{"formula": "trigonal Mo3NbTa2C3", "sg": "P3m1", "xc": "PET-OMat-S (machine-learned potential)", "C44 [GPa]": 89.17, "VRH Poisson's ratio": 0.300, "longitudinal sound speed in the polycrystalline material [km/s]": 6.034, "S-wave velocity of the polycrystalline material [km/s]": 3.224, "θ_D from elastic constants [K]": 452.3}
{"formula": "CaScNi2As2", "sg": "P-3m1", "xc": "PET-OMat-S (machine-learned potential)", "C44 [GPa]": 39.01, "VRH Poisson's ratio": 0.328, "longitudinal sound speed in the polycrystalline material [km/s]": 4.462, "S-wave velocity of the polycrystalline material [km/s]": 2.258, "θ_D from elastic constants [K]": 289.4}
{"formula": "tetragonal Fe2BaSbAs", "sg": "I4mm", "xc": "PET-OMat-S (machine-learned potential)", "C44 [GPa]": 34.03, "VRH Poisson's ratio": 0.305, "longitudinal sound speed in the polycrystalline material [km/s]": 3.552, "S-wave velocity of the polycrystalline material [km/s]": 1.881, "θ_D from elastic constants [K]": 222.7}
{"formula": "YSbO4", "sg": "I41/a", "xc": "HISS", "remark": "doubtful: the cell is unstable against strain in DFT", "C44 [GPa]": 45.73, "VRH Poisson's ratio": 0.340, "longitudinal sound speed in the polycrystalline material [km/s]": 6.050, "S-wave velocity of the polycrystalline material [km/s]": 2.982, "θ_D from elastic constants [K]": 431.2}
{"formula": "tetragonal MgK2SiS4", "sg": "I-42m", "xc": "MACE-MPA-0 (machine-learned potential)", "C44 [GPa]": 8.38, "VRH Poisson's ratio": 0.283, "longitudinal sound speed in the polycrystalline material [km/s]": 4.442, "S-wave velocity of the polycrystalline material [km/s]": 2.442, "θ_D from elastic constants [K]": 280.0}
{"formula": "tetragonal AlAgSiS4", "sg": "I-4", "xc": "PET-MAD-S 1.6+D3(BJ) (machine-learned potential)", "C44 [GPa]": 32.30, "VRH Poisson's ratio": 0.283, "longitudinal sound speed in the polycrystalline material [km/s]": 4.726, "S-wave velocity of the polycrystalline material [km/s]": 2.601, "θ_D from elastic constants [K]": 313.1}
{"formula": "hexagonal SnNiZr", "sg": "P6_3mc", "xc": "MACE-MPA-0 (machine-learned potential)", "C44 [GPa]": 94.32, "VRH Poisson's ratio": 0.247, "longitudinal sound speed in the polycrystalline material [km/s]": 5.314, "S-wave velocity of the polycrystalline material [km/s]": 3.082, "θ_D from elastic constants [K]": 384.4, "experiment": "SnNiZr (F-43m): Debye temperature 398 K (from elastic constants, speeds of sound); SnNiZr (half-Heusler, F-43m): Poisson's ratio 0.262 (polycrystal, RUS)"}
{"formula": "cubic PbAuNi2", "sg": "Fm-3m", "xc": "r²SCAN", "C44 [GPa]": 53.07, "VRH Poisson's ratio": 0.407}
{"formula": "cubic RhYTe", "sg": "F-43m", "xc": "LDA", "C44 [GPa]": 49.57, "VRH Poisson's ratio": 0.307, "longitudinal sound speed in the polycrystalline material [km/s]": 4.801, "S-wave velocity of the polycrystalline material [km/s]": 2.534, "θ_D from elastic constants [K]": 302.4}
{"formula": "tetragonal ZnPt2ScBa", "sg": "I-4m2", "xc": "SevenNet-0 (machine-learned potential)", "C44 [GPa]": 21.76, "VRH Poisson's ratio": 0.362, "longitudinal sound speed in the polycrystalline material [km/s]": 3.160, "S-wave velocity of the polycrystalline material [km/s]": 1.468, "θ_D from elastic constants [K]": 173.8}
{"formula": "Tl2SeBr6", "sg": "I4/m", "xc": "PBEsol", "C44 [GPa]": 3.79, "VRH Poisson's ratio": 0.378, "longitudinal sound speed in the polycrystalline material [km/s]": 2.059, "S-wave velocity of the polycrystalline material [km/s]": 0.912, "θ_D from elastic constants [K]": 98.82}
{"formula": "tetragonal SnCu2BeSe4", "sg": "I-4", "xc": "SevenNet-0 (machine-learned potential)", "C44 [GPa]": 25.57, "VRH Poisson's ratio": 0.356, "longitudinal sound speed in the polycrystalline material [km/s]": 4.062, "S-wave velocity of the polycrystalline material [km/s]": 1.922, "θ_D from elastic constants [K]": 229.6}
{"formula": "tetragonal SnAuCu", "sg": "I4mm", "xc": "PBEsol", "C44 [GPa]": 36.14, "intraband plasma frequency ω_p (isotropic average) [eV]": 7.392, "intraband plasma energy for polarisation parallel to the basal plane [eV]": 7.938, "Drude plasma energy ħω_p along the c axis [eV]": 6.156, "orientation-averaged ρλ product [10⁻¹⁶ Ω m²]": 10.71, "in-plane ρ_0 × λ (⊥ c) [10⁻¹⁶ Ω m²]": 9.505}
{"formula": "rhombohedral RhAgS2", "sg": "R-3m", "xc": "MACE-MPA-0 (machine-learned potential)", "C44 [GPa]": 9.40, "VRH Poisson's ratio": 0.357}
{"formula": "rhombohedral ZnCd5SSe5", "sg": "R3", "xc": "Stillinger-Weber (force field)", "C44 [GPa]": 30.64, "VRH Poisson's ratio": 0.258, "longitudinal sound speed in the polycrystalline material [km/s]": 4.260, "S-wave velocity of the polycrystalline material [km/s]": 2.432, "θ_D from elastic constants [K]": 270.5}
{"formula": "rhombohedral ZnHg3STe3", "sg": "R3m", "xc": "Stillinger-Weber (force field)", "C44 [GPa]": 14.72, "VRH Poisson's ratio": 0.350, "longitudinal sound speed in the polycrystalline material [km/s]": 3.089, "S-wave velocity of the polycrystalline material [km/s]": 1.483, "θ_D from elastic constants [K]": 159.9}
{"formula": "Sm6IrO12", "sg": "R-3", "xc": "SevenNet-0 (machine-learned potential)", "C44 [GPa]": 51.57, "VRH Poisson's ratio": 0.316, "longitudinal sound speed in the polycrystalline material [km/s]": 4.996, "S-wave velocity of the polycrystalline material [km/s]": 2.589, "θ_D from elastic constants [K]": 351.2}
{"formula": "tetragonal Dy2AsO2", "sg": "I4/mmm", "xc": "SevenNet-l3i5 (machine-learned potential)", "C44 [GPa]": 10.92, "VRH Poisson's ratio": 0.325}
{"formula": "cubic MnZr3O", "sg": "Pm-3m", "xc": "HSE06", "C44 [GPa]": 65.79, "maximum site-projected spin moment [Bohr magnetons]": 4.423, "VRH Poisson's ratio": 0.295, "longitudinal sound speed in the polycrystalline material [km/s]": 5.884, "S-wave velocity of the polycrystalline material [km/s]": 3.174, "θ_D from elastic constants [K]": 405.1}
{"formula": "trigonal Al2Zn2Se5", "sg": "P-3m1", "xc": "SevenNet-l3i5+D3(BJ) (machine-learned potential)", "C44 [GPa]": 11.74, "VRH Poisson's ratio": 0.299}
{"formula": "Ta5Cr", "sg": "P4/mmm", "xc": "SevenNet-l3i5 (machine-learned potential)", "C44 [GPa]": 18.12, "VRH Poisson's ratio": 0.438, "longitudinal sound speed in the polycrystalline material [km/s]": 3.951, "S-wave velocity of the polycrystalline material [km/s]": 1.309, "θ_D from elastic constants [K]": 171.7}
{"formula": "hexagonal HfTa2B6", "sg": "P6/mmm", "xc": "SevenNet-0 (machine-learned potential)", "C44 [GPa]": 75.45, "VRH Poisson's ratio": 0.363, "longitudinal sound speed in the polycrystalline material [km/s]": 6.031, "S-wave velocity of the polycrystalline material [km/s]": 2.800, "θ_D from elastic constants [K]": 443.5}
{"formula": "In2PSb", "sg": "R3m", "xc": "MACE-MPA-0+D3(BJ) (machine-learned potential)", "C44 [GPa]": 15.37, "VRH Poisson's ratio": 0.346, "Vickers hardness predicted by an empirical model [GPa]": 2.769, "longitudinal sound speed in the polycrystalline material [km/s]": 3.835, "S-wave velocity of the polycrystalline material [km/s]": 1.861, "θ_D from elastic constants [K]": 200.4}
{"formula": "tetragonal VYS4", "sg": "I4_1/amd", "xc": "PET-OMAD-S (machine-learned potential)", "C44 [GPa]": 19.53, "VRH Poisson's ratio": 0.361, "longitudinal sound speed in the polycrystalline material [km/s]": 5.044, "S-wave velocity of the polycrystalline material [km/s]": 2.349, "θ_D from elastic constants [K]": 275.6}